Simulation summary

Compound & Space group & System & Method & Remark & Result & measured \\
\hline
WN & P$\bar{6}$m2, hexagonal & in the unit cell of NbN & DFT (PBEsol) & - & elastic modulus C$_{13}$ 222.7 GPa; elastic modulus C$_{33}$ 660.2 GPa; elastic modulus C$_{44}$ 90.60 GPa & - \\
Fe$_{2}$CoNi & P4/mmm, tetragonal & +4.5% [001]/[100] shear strain & DFT (r2SCAN) & - & net magnetic moment μ 2.16 μ_B/atom & - \\
rock-salt ZnO & - & - & PBEsol+D3 & - & theoretical E$_{g}$ (direct) 2.699 eV & ZnO (wurtzite, P63mc): band gap = 3.2 eV \\
TiW$_{4}$ & Fmmm, orthorhombic & biaxially strained by +0.8% in the (001) plane & EAM (force field) & - & cell volume per atom 16.4 Å³/atom & - \\
ordered W$_{0.6}$Mo$_{0.4}$N & Amm2, orthorhombic & - & PET-OMat-S (machine-learned potential) & without LO-TO splitting & highest Γ-point phonon frequency 572 cm⁻¹ & - \\
CoPSe3 & R-3 & - & r²SCAN+rVV10 & - & ΔH$_{f}$ -0.19 eV per atom & - \\
Ag2YPS4 & C2/m & on the lattice of Ag2BiPS4 & DFT (PBE) & doubtful: the gap is so narrow that the bands may be crossed or inverted & theoretical electronic band gap 0.08 eV & - \\
ScGe$_{2}$SbTe$_{5}$ & P3m1, trigonal & - & hybrid DFT (HSE06) & - & theoretical E$_{g}$ (direct) 0.654 eV & - \\
NaCoZr$_{2}$F$_{11}$ & C2/m, monoclinic & uniaxial strain ∥ [010]: -1% & DFT (PBEsol) & - & cell volume per atom 14.1 Å³/atom & unstrained NaCoZr2F11 (C2/m): volume = 13.98 Å³/atom (293 K, diffraction) \\
δ-TaN & - & - & SCAN & doubtful: it includes the strain energy of another functional's geometry & ΔH$_{f}$ -0.89 eV per atom & TaN (phase not stated): formation enthalpy = -58.2 kcal/mol (298 K) \\
8H-ZnS & P6$_{3}$mc, hexagonal & - & DFT (PBEsol) & - & electron effective mass m* 0.17 m_0 & ZnS (phase not stated): electron mass = 0.28 m_e (at Γ) \\
PbRuO$_{3}$ & Pm$\bar{3}$m, cubic & pressurized to 5 GPa & MACE-MPA-0 (machine-learned potential) & - & cell volume per atom 12.5 Å³/atom & - \\
Ir$_{2}$RhNiAl$_{4}$ & P4mm, tetragonal & - & r²SCAN+rVV10 & doubtful: it includes the strain energy of another functional's geometry & ΔH$_{f}$ -0.98 eV per atom & - \\
HfSnO$_{4}$ & P$\bar{4}$m2, tetragonal & pressurized to 5 GPa & DFT (PBEsol) & - & cell volume per atom 10.9 Å³/atom & - \\
Ag$_{2}$CoAl & Fm$\bar{3}$m, cubic & - & DFT (PBE) & doubtful & density of states within about 0.2 eV of the Fermi energy 1.122 states/eV per atom; average electron speed at the Fermi level 2.756 10⁵ m/s; spin polarization near the Fermi level -68.29 % & - \\
V$_{5}$SnN$_{6}$ & C2/m, monoclinic & - & DFT (PBEsol) & - & cell volume per atom 9.2 Å³/atom & - \\